DFT results

BaLu2ZnSe5 (I4/mcm) / r2SCAN / atomic volume: 24.5 A^3/atom
Sc2TiRh3 (Cmmm) / PBEsol / atomic volume: 15.6 A^3/atom
Ga<sub>2</sub>AlN<sub>2</sub>P (No. 156), +1% isotropic strain within the (11-20) plane / LAK / computed energy gap: 0.00 eV
BaTa2O6 (P-31m), -1.5% biaxial strain in the (11-20) plane / r2SCAN / atomic volume: 15.4 A^3/atom
NaH<sub>3</sub>N<sub>3</sub>C<sub>3</sub>O<sub>3</sub>Cl (No. 160) / PBEsol / computed lowest direct bandgap: 4.869 eV
PdSb<sub>2</sub> (No. 225) / HSEsol / computed energy gap: 0.00 eV [measured: PdSb2 (Pa-3): band gap 0 eV (a metal, no gap)]
HfSn<sub>2</sub> (No. 140) / optPBE-vdW / density of states N(E) averaged over approximately E<sub>F</sub> ± 0.4 eV: 0.602 states/eV per atom
Mg<sub>4</sub>PdGa (No. 97) / HSE06 (remark: without LO-TO splitting) / highest-frequency Γ mode without LO–TO splitting: 265 1/cm
Ti<sub>3</sub>GaB (No. 63) / PBEsol / aggregate shear-wave velocity V<sub>S</sub>: 3.889 km s⁻¹ / Debye temperature from elastic wave velocities: 528.9 K
AuGeSb (No. 156) / PET-OMat-S (machine-learned potential) (remark: doubtful: it relaxed to a cell whose proportions differ from the given one's by over 8%) / bulk modulus B: 32 GPa
SrRhGe<sub>3</sub> (No. 107) / r2SCAN (remark: without LO-TO splitting) / highest-frequency Γ mode without LO–TO splitting: 235 1/cm
HP1-SiS<sub>2</sub>, uniaxially strained by +2.4% along [010] / r²SCAN+D3(BJ) / atomic volume: 23.0 A^3/atom [measured: unstrained SiS2 (I-42d): volume 21.34 Å³/atom (diffraction)]
MgSO<sub>4</sub> (No. 82) / B1WC / computed energy gap: 7.44 eV
NaLaHfO4 (P4/nmm) / r2SCAN (remark: doubtful) / harmonic mean of the directional hole effective masses: 6.743 m0
Sn2Hg4Se5Te (P3m1) / PBEsol / ΔE<sub>f</sub>: -0.16 eV/atom
ZnSbTe (No. 31) / r²SCAN+SOC / density of states N(E) averaged over approximately E<sub>F</sub> ± 0.2 eV: 0.403 states/eV per atom
CaIrGaMg (No. 160) / PBEsol / atomic volume: 21.8 A^3/atom
Zn<sub>2</sub>TiSnO<sub>6</sub> (No. 146) / rigid-ion Morse (force field) / atomic volume: 10.8 A^3/atom
BeHgZnS3 (Imm2), -1.5% biaxial strain in the (100) plane / PBEsol / computed lowest direct bandgap: 1.268 eV
TiMo<sub>2</sub>V (No. 216) / PBEsol / elastic stiffness c44: 47.35 GPa / free-carrier plasma energy averaged over all directions: 7.369 eV / direction-averaged ρλ: 4.801 10⁻¹⁶ Ω m² / Poisson's ratio from the Hill-averaged bulk and shear moduli: 0.368 / aggregate compressional wave velocity V<sub>P</sub>: 5.989 km s⁻¹ / aggregate shear-wave velocity V<sub>S</sub>: 2.734 km s⁻¹
Rb<sub>2</sub>HgTe (No. 225) / DSH / computed lowest direct bandgap: 2.918 eV
Nb<sub>2</sub>PtPd<sub>3</sub> (No. 25) / PET-OMAD-S (machine-learned potential) (remark: without LO-TO splitting) / highest-frequency Γ mode without LO–TO splitting: 211 1/cm
TiNbSi4 (P-1) / r2SCAN / ΔE<sub>f</sub>: -0.47 eV/atom
Al3PSb2 (I-4m2), +1% biaxial strain in the (110) plane, other dimensions held / vdW-DF-C09 / total energy per atom referenced to zero strain: 2.253 meV/atom / half-trace of the in-plane stress tensor (compression negative): 1.329 GPa